{"formula": "Sn2CGe (11-20)", "sg": "R3m, No. 160", "case": "thickness t = 5.9 Å", "xc": "DFT (PBEsol)", "VBM depth below vacuum [eV]": 4.39}
{"formula": "GeO2", "case": "(001) film, about 7 Å thick, with Ti for the outermost Ge", "xc": "DFT (PBE)", "VBM depth below vacuum [eV]": 5.44}
{"formula": "tetragonal WO3 (100)", "sg": "P4/ncc, No. 130", "case": "thickness t = 8.0 Å", "xc": "DFT (PBE)", "VBM depth below vacuum [eV]": 8.56}
{"formula": "Al2NP (11-20)", "sg": "P3m1, No. 156", "case": "thickness t = 6.9 Å", "xc": "DFT (PBE)", "VBM depth below vacuum [eV]": 5.27}
{"formula": "Cu2O", "sg": "Pn-3m", "case": "(111) surface, 9.8 Å film", "xc": "DFT (PBEsol)", "VBM depth below vacuum [eV]": 4.85, "expt.": "ionisation energy 5.54 eV (cuprite, simple cubic, (111) face, 300 K, photoemission with 6 eV laser light)"}
{"formula": "BeZnO2 (110)", "sg": "I-42d, No. 122", "case": "thickness t = 9.0 Å", "xc": "DFT (PBEsol)", "VBM depth below vacuum [eV]": 6.39}
{"formula": "theta-Al2O3 (100)", "case": "thickness t = 17.4 Å", "xc": "SCAN", "VBM depth below vacuum [eV]": 7.21}
{"formula": "Mg2ZnO3", "sg": "C2/m", "case": "(001) surface, 5.7 Å film", "xc": "DFT (PBEsol)", "VBM depth below vacuum [eV]": 5.80}
{"formula": "YAlO3", "case": "(11-20) film, about 8 Å thick (on the ordered crystal's own axes), with Se for the outermost O", "xc": "DFT (PBE)", "VBM depth below vacuum [eV]": 6.91}
{"formula": "α-SnO", "sg": "P4/nmm", "case": "sheet, 3 layers", "xc": "PBE+rVV10L", "VBM depth below vacuum [eV]": 4.36, "expt.": "SnO (P4/nmm): ionisation energy 4.65 eV (film, p-type, measured in air, photoelectron spectroscopy in air)"}
{"formula": "MoS2", "case": "substitutional P on the S site (P_S) in a sheet, 1 of 24 replaced", "xc": "DFT (PBEsol)", "remark": "doubtful", "VBM depth below vacuum [eV]": 5.87}
{"formula": "diamond cubic Si", "sg": "Fd-3m", "case": "(110) surface, 5.8 Å film, hydrogen-capped", "xc": "hybrid DFT (HSE06)", "VBM depth below vacuum [eV]": 5.30}
{"formula": "ScCu2GaO4", "sg": "P-3m1", "case": "(11-20) surface, 6.2 Å film", "xc": "hybrid DFT (HSE06)", "VBM depth below vacuum [eV]": 5.13}
{"formula": "MgZnSSe (11-20)", "sg": "P3m1, No. 156", "case": "thickness t = 7.9 Å", "xc": "PBE0@PBE", "VBM depth below vacuum [eV]": 7.25}
{"formula": "GeS", "case": "2D sheet", "xc": "DFT (PBEsol)", "VBM depth below vacuum [eV]": 5.02}
{"formula": "lonsdaleite (C)", "sg": "P63/mmc", "case": "(0001) surface, 12.5 Å film, hydrogen-capped", "xc": "DFT (r2SCAN)", "VBM depth below vacuum [eV]": 3.18}
{"formula": "SiS2", "sg": "P2_1/c, No. 14", "case": "2D sheet, 3-layer slab", "xc": "PBE+D3", "VBM depth below vacuum [eV]": 6.47}
{"formula": "CdSnO3 (001)", "sg": "C2/m, No. 12", "case": "thickness t = 7.2 Å", "xc": "DFT (PBE)", "VBM depth below vacuum [eV]": 7.57}
{"formula": "H4CdZnO4", "sg": "P2/m, No. 10", "case": "2D sheet, 2-layer slab", "xc": "PBEsol+D3", "VBM depth below vacuum [eV]": 3.98}
{"formula": "CdSe", "case": "(110)-oriented slab, with a thickness of about 13 Å", "xc": "HSE06@PBE", "VBM depth below vacuum [eV]": 6.25}
{"formula": "MoSeTe", "sg": "P-3m1, No. 164", "case": "2D sheet, 2-layer slab", "xc": "HSE06@PBE", "VBM depth below vacuum [eV]": 4.26}
{"formula": "W2MoS5Se", "case": "2D sheet", "xc": "WC", "remark": "doubtful", "VBM depth below vacuum [eV]": 5.95}
{"formula": "KYS2 (11-20)", "sg": "R-3m, No. 166", "case": "thickness t = 6.1 Å", "xc": "DFT (PBE)", "VBM depth below vacuum [eV]": 4.27}
{"formula": "Cs2SiF6 (110)", "sg": "Fm-3m, No. 225", "case": "thickness t = 12.5 Å", "xc": "HSE06@PBE", "VBM depth below vacuum [eV]": 9.66}
{"formula": "BiSbSeS2", "case": "2D sheet", "xc": "DFT (PBE)", "remark": "doubtful", "VBM depth below vacuum [eV]": 5.99}
{"formula": "WSSe", "sg": "R3m, No. 160", "case": "2D sheet, 2-layer slab", "xc": "HSE06@PBE", "remark": "doubtful", "VBM depth below vacuum [eV]": 4.52}
{"formula": "tetradymite-type Sb2SeTe2", "sg": "R-3m", "case": "sheet, 2 layers", "xc": "DFT (LDA)", "VBM depth below vacuum [eV]": 4.95}
{"formula": "zinc-blende GaAs", "sg": "F-43m", "case": "(110) surface, 10.2 Å film", "xc": "DFT (PBE)", "VBM depth below vacuum [eV]": 4.91, "expt.": "ionisation energy 5.47 eV ((110) face)"}
{"formula": "orthorhombic GeSe", "case": "2D sheet, 2-layer slab", "xc": "PW91", "VBM depth below vacuum [eV]": 4.61, "expt.": "GeSe (orthorhombic (GeS-type, Pnma)): ionisation energy 5.47 eV (photoemission)"}
{"formula": "low quartz (SiO2)", "case": "(0001) facet, thickness t = 9.1 Å", "xc": "DFT (r2SCAN)", "VBM depth below vacuum [eV]": 8.74, "expt.": "SiO2 (amorphous): ionisation energy 9.4 eV"}
{"formula": "Sc3AlN4 (11-20)", "sg": "R-3m, No. 166", "case": "thickness t = 6.2 Å", "xc": "DFT (PBEsol)", "VBM depth below vacuum [eV]": 3.70}
{"formula": "beta-Ga2O3 (100)", "case": "thickness t = 17.9 Å", "xc": "DFT (PBE)", "VBM depth below vacuum [eV]": 6.98}